Q: What does GGA-PBEsol give for RuWO5 in P4/mmm?
A: The magnetization M is 0.2 μB/atom.

Q: What does PBE+U give for Li2V6TlO12 in P-3?
A: The magnetization M is 0.4 μB/atom.

Q: What does SCAN give for PdNi3 in R-3m?
A: The magnetization M is 0.7 μB/atom.
In experiments on Ni0.75Pd0.25 (alloy, Fm-3m), the saturation moment per atom is 0.59 μB.

Task: estimate the r²SCAN result for MoReTe4 in P-6m2.
Answer: magnetization M 0.2 μB/atom

Task: estimate the PBE+U result for BeCu3O4 in P3m1.
Answer: magnetization M 0.0 μB/atom

Task: estimate the r²SCAN result for Na3Cr2FeO6 in C2/m.
Answer: magnetization M 0.0 μB/atom

Task: estimate the GGA-PBE result for CoCuHg4 in P6222.
Answer: magnetization M 0.2 μB/atom

Task: estimate the r²SCAN result for LiAg2MnO3 in P42/mnm.
Answer: magnetization M 0.0 μB/atom

Task: estimate the r²SCAN result for Sr5Cr2VO10 in I4mm.
Answer: magnetization M 0.1 μB/atom

Task: estimate the GGA-PBE result for Ba2AlVS6 in P4/mmm.
Answer: magnetization M 0.0 μB/atom

Q: What does r²SCAN give for NiTiO3 in R3c (+1% biaxial strain in the (0001) plane)?
A: The magnetization M is 0.0 μB/atom.
Experiment gives unstrained NiTiO3 (R-3) a saturation moment per atom of 0.446 μB (in a saturating field, 1.5 K, pulsed-field magnetisation).

Task: estimate the r²SCAN result for BaCr3O6 in C2/m.
Answer: magnetization M 0.8 μB/atom